DFT-HSE06 run on ZrNbAl4 in F-43m, +0.5% biaxial strain in the (001) plane finished: calculated energy gap = 0.00 eV
DFT-HSE06 run on hexagonal Ag₃Ga in #187 finished: calculated energy gap = 0.00 eV
SevenNet-0 (machine-learned potential) run on CoNi2 in I4/mmm, -1% biaxial strain in the (001) plane finished: E_strain = 1.429 meV per atom, direction-averaged in-plane stress σip (positive for tension) = -2.148 GPa
DFT-PBEsol run on tetragonal MgPd₂Ru in #123 finished: B0 = 173 GPa
SevenNet-l3i5 (machine-learned potential) run on tetragonal Al₂Co₃Mo in #123 finished: average volume per atom = 12.4 Å^3/atom
SevenNet-l3i5+D3(BJ) (machine-learned potential) run on triclinic AsF₂O₂Sb in #1 finished: highest phonon frequency at q = 0 for the cell used in the calculation = 743.4 cm-1, formation energy referenced to the P21 phases of AsOF and SbOF = 6.355 meV per atom
MACE-MPA-0 (machine-learned potential) run on Sr2CaAl in P4mm (remark: without LO-TO splitting) finished: maximum zone-center phonon frequency (no LO-TO splitting) = 184 cm-1
rev-vdW-DF2 run on 3R-MoSe₂ in #160, uniaxial strain ε = -1.6% along [0001] finished: lowest zone-center optical phonon frequency (negative if imaginary) = 166.0 cm-1, lattice thermal conductivity (κxx + κyy + κzz)/3 at 300 K = 28.47 W m⁻¹ K⁻¹, lattice thermal conductivity perpendicular to the c axis at 300 K = 40.61 W m⁻¹ K⁻¹, κph ∥ c at 300 K = 4.194 W m⁻¹ K⁻¹, isotropic average of the lattice thermal conductivity tensor at 300 K in the absence of isotopic disorder = 31.09 W m⁻¹ K⁻¹; vs lab value: unstrained MoSe2 (P63/mmc): thermal conductivity 35 W/(m K) (in the basal plane, 295 K, time-domain thermoreflectance), thermal conductivity 30 W/(m K) (in the basal plane, 295 K, frequency-domain magneto-optical Kerr effect), thermal conductivity 2.5 W/(m K) (along c, 295 K, time-domain thermoreflectance)
DFT (LDA) run on cubic Cu₄InRe in #216 finished: calculated energy gap = 0.00 eV
HSE06+D3(BJ) run on trigonal Mo₂S₇SeTa₂ in #156 finished: formation energy = -1.12 eV/atom
mBJ run on rhombohedral HgMgO₂ in #166 finished: directionally averaged hole effective mass (harmonic mean) = 1.661 mₑ
BEEF-vdW run on Ba2LaAu in P4/mmm finished: electronic DOS in a window of about ±0.2 eV centered on the Fermi energy = 1.615 states/eV per atom, average vF = 2.662 10⁵ m/s
Stillinger-Weber (force field) run on rhombohedral Cd₅Hg₃Se₄Te₄ in #160 finished: B0 = 47 GPa
DFT-r2SCAN run on triclinic AlCu₂InSSe₃ in #1 finished: lowest zone-center optical phonon frequency (negative if imaginary) = 61.59 cm-1
HSEsol run on tetragonal Na₂SiTe₄Zn in #82 finished: average volume per atom = 31.8 Å^3/atom
DFT-r2SCAN run on tetragonal AgGe₂LaRu₂ in #99 finished: density = 8.460 g/cm³, mean NN distance = 2.617 Å, unit-cell edge length a = 4.278 Å, c-axis lattice parameter = 6.372 Å, average distance from the Ag site to its 10 nearest neighbors = 3.130 Å
DFT-r2SCAN run on monoclinic Al₂Cu₂S₃Se in #5 finished: directionally averaged hole effective mass (harmonic mean) = 0.716 mₑ, highest phonon frequency at q = 0 for the cell used in the calculation = 436.6 cm-1, formation energy referenced to the I-42d phases of CuAlSe₂ and CuAlS₂ = 5.323 meV per atom
DFT-HSE06 run on orthorhombic Pt₂Ta in #71 finished: speed of sound (shear waves, polycrystal) = 2.399 km s⁻¹, Debye temperature (elastic) = 319.5 K
HISS+SOC run on cubic AuCaSbSr in #216, with the lattice vectors of SrCaAuBi finished: calculated minimum direct band gap = 0.547 eV
PET-OMat-S+D3(BJ) (machine-learned potential) run on monoclinic Ca₃Nb₂O₈ in #12 (remark: without LO-TO splitting) finished: maximum zone-center phonon frequency (no LO-TO splitting) = 871 cm-1
DFT-r2SCAN run on hexagonal ScTi₅ in #189, with the lattice vectors of ScZr₅ finished: mean NN distance = 3.099 Å, average distance from the Ti site to its 12 nearest neighbors = 3.213 Å
DFT (LDA) run on rhombohedral CsK₂RbSb₂Zn in #160 finished: B0 = 14 GPa
MVS run on LaInSi in P63/mmc finished: electronic DOS in a window of about ±0.2 eV centered on the Fermi energy = 0.205 states/eV per atom
DFT-PBEsol run on trigonal CNTaV in #164 finished: elastic tensor component C33 = 685.4 GPa, elastic tensor component C44 = 223.1 GPa, Poisson's ratio from the Hill-averaged bulk and shear moduli = 0.230, longitudinal wave speed cL in a polycrystal = 7.431 km s⁻¹, speed of sound (shear waves, polycrystal) = 4.399 km s⁻¹, Debye temperature (elastic) = 674.1 K
DFT (LDA) run on ScZrRuCo in F-43m finished: formation energy = -0.53 eV/atom
DFT-r2SCAN run on trigonal Al₂C₂MoTi₃ in #156 finished: lowest zone-center optical phonon frequency (negative if imaginary) = 95.59 cm-1
r2SCAN+rVV10 run on tetragonal Ca₄PbTe₅ in #139 finished: average volume per atom = 32.5 Å^3/atom
DFT-HSE06 run on trigonal Ag₂Rh₃Sb in #164, -1.2% (0001) biaxial strain finished: calculated energy gap = 0.00 eV
CAM-B3LYP+SOC run on rhombohedral BiGa₂LaO₆ in #146 finished: B0 = 145 GPa
DFT-PBEsol run on trigonal CNb₂ in #164, under biaxial strain of +2.4% in the (10-10) plane, other dimensions fixed finished: electronic DOS in a window of about ±0.2 eV centered on the Fermi energy = 0.485 states/eV per atom, average vF = 2.809 10⁵ m/s, E_strain = 25.75 meV per atom, direction-averaged in-plane stress σip (positive for tension) = 11.76 GPa
DFT-PBEsol run on cubic Au₃Se₄Ta in #215 (remark: doubtful: two programs disagree under PBEsol) finished: formation energy = -0.29 eV/atom
DFT-PBEsol run on tetragonal Cl₄Fr₂Sn in #139 finished: B0 = 19 GPa